Simulation summary

formula & space group & case & functional & remark & result & experimental value \\
\hline
brucite Mg(OH)2 & - & - & r²SCAN & - & energy required to separate the solid into free neutral atoms 4.28 eV atom⁻¹ & cohesive energy 2005.9 kJ/mol (298 K) \\
body-centered cubic Mo & - & - & RPBE & - & aggregate shear modulus 116 GPa; isotropic Young's modulus 300 GPa; polycrystalline Poisson's ratio ν 0.300; C11 448 GPa; C12 152 GPa; C13 152 GPa & shear modulus 117 GPa (297 K), Young's modulus 320 GPa (fiber), Poisson's ratio 0.3 (bcc, polycrystal, from sound speeds), C11 450.02 GPa (bcc), C12 172 GPa (bcc, single crystal, 300 K, adiabatic) \\
SmScO3 & Pnma & - & GGA-PBE & - & ε(0) 27.6 & static permittivity 24 (capacitance at room temperature) \\
Cu2MnIn & Fm-3m & - & r²SCANh & - & magnetic moment 1.03 μB per atom & saturation moment per atom 0.988 μB (Heusler, 0 K) \\
forsterite (Mg2SiO4) & - & - & r²SCAN+D4 & - & ΔHf -3.13 eV atom⁻¹ & formation enthalpy -2173 kJ/mol (forsterite, 298.15 K) \\
Au & Fm-3m & - & HSEsol & - & K0 172 GPa & bulk modulus 167 GPa (fcc, 298 K) \\
rhombohedral V2O3 & - & - & MS2 & - & unit cell dimension a 5.016 Å; c-axis lattice parameter 13.852 Å & a = 4.954, c = 14.008 Å (karelianite) \\
antifluorite Li2Se & Fm-3m & - & B3LYP & - & calculated direct gap Eg^dir 4.85 eV & - \\
cubic perovskite RbCoF3 & - & - & optB86b-vdW & in its own antiferromagnetic order & magnetic moment 0.00 μB per atom & - \\
monoclinic InNbO4 & - & - & vdW-DF3-opt2 & - & K0 169 GPa & bulk modulus 179 GPa (powder, synchrotron X-ray diffraction under pressure) \\
CoBr2 & P-3m1 & at the r2SCAN+U+rVV10 geometry & LAK & - & calculated direct gap Eg^dir 1.80 eV & CoBr2 (P-3m1): band gap 3.0 eV (film, 1 layer, scanning tunnelling spectroscopy) \\
α-NaSbS2 & - & - & HSE06+D3 & - & ΔHf -0.80 eV atom⁻¹ & - \\
LiOH & P4/nmm & - & r²SCAN+D4 & - & ΔHf -1.66 eV atom⁻¹ & formation enthalpy -484.93 kJ/mol (298.15 K) \\
9R-BaRuO3 & R-3m & - & r²SCANh & - & spin moment per Ru atom 1.18 Bohr magnetons & - \\
perovskite KMgF3 & Pm-3m & - & LAK & - & calculated direct gap Eg^dir 8.64 eV & - \\
CsTmZnTe3 & Cmcm & based on the r²SCAN-rVV10 crystal structure & HSE & 4f levels left out & calculated direct gap Eg^dir 2.11 eV & - \\
monoclinic TaNi3 & - & - & optB88-vdW & - & spin moment per Ni atom 0.00 Bohr magnetons & - \\
D022 TaPd3 & I4/mmm & - & BEEF-vdW & - & ΔHf -0.43 eV atom⁻¹ & formation enthalpy -144.4 kJ/mol (direct synthesis calorimetry at 1473 K) \\
B2 YMg & Pm-3m & - & LAK & - & unit cell dimension a 3.842 Å & a = 3.796 Å (experiment quoted from Pearson's Handbook) \\
Ba2BiInSe5 & Cmc2_1 & based on the r²SCAN-rVV10 crystal structure & HSE & - & calculated direct gap Eg^dir 2.09 eV & - \\
cerussite (PbCO3) & - & - & LAK & - & volume 14.0 Å³/atom & volume 13.50 Å³/atom (diffraction) \\
Cu4O3 & I4_1/amd & - & vdW-DF2 & - & volume 13.3 Å³/atom & volume 12.09 Å³/atom (diffraction) \\
XA-type Fe2CoSi & - & - & GGA-PBEsol & - & unit cell dimension a 5.535 Å & a = 5.64 Å (polycrystal, 295 K, powder X-ray diffraction) \\
hexagonal ReB2 & P63/mmc & - & HSE06+D3 & - & C33 1173 GPa; C44 311 GPa; C66 276 GPa & C33 1023 GPa (hexagonal ReB2 type, 295 K, resonant ultrasound spectroscopy), C44 269 GPa (hexagonal ReB2 type, 295 K, resonant ultrasound spectroscopy), C66 241 GPa (hexagonal ReB2 type, 295 K, resonant ultrasound spectroscopy) \\
monoclinic WO2 & P21/c & - & r²SCAN & - & beta 120.77 degrees & - \\
hcp Re & P6_3/mmc & - & revPBE & - & aggregate shear modulus 171 GPa; isotropic Young's modulus 442 GPa; polycrystalline Poisson's ratio ν 0.295; C11 602 GPa; C12 265 GPa; C13 211 GPa & shear modulus 178 GPa, Young's modulus 469 GPa (hcp), Poisson's ratio 0.293, C11 644.5 GPa (hexagonal, single crystal, 293 K, ultrasonic), C12 277 GPa (hexagonal, single crystal, 293 K, ultrasonic), C13 206 GPa (single crystal, 298 K, adiabatic) \\
YCd4O(BO3)3 & Cm & - & LAK & - & ΔHf -2.31 eV atom⁻¹ & - \\
La2Hf2O7 pyrochlore & - & - & HSE06, corrected for spin-orbit coupling & - & ΔHf -3.68 eV atom⁻¹ & - \\
Heusler Mn2VGa & Fm-3m & - & r²SCANh & - & spin moment per Mn atom 3.83 Bohr magnetons; spin moment per V atom 2.34 Bohr magnetons & ordered moment 1.28 μB (for Mn, with roughly 8% anti-site disorder, at 6 K, by neutron diffraction), ordered moment 0.71 μB (for V, 295 K, neutron diffraction at room temperature) \\
alpha-Cs3Sb2Cl9 & P321 & - & HSE06+D3 & - & volume 32.0 Å³/atom & volume 33.68 Å³/atom (diffraction) \\
rutile FeF2 & P42/mnm & - & PBE+D3 & D3 may have made this false & C33 161 GPa; C44 32.9 GPa; C66 73.2 GPa & C33 173.2 GPa (298 K) \\
tetragonal Mo5Si3 & - & - & BEEF-vdW & - & unit cell dimension a 9.689 Å; c-axis lattice parameter 4.917 Å & a = 9.642, c = 4.905 Å (W5Si3 type) \\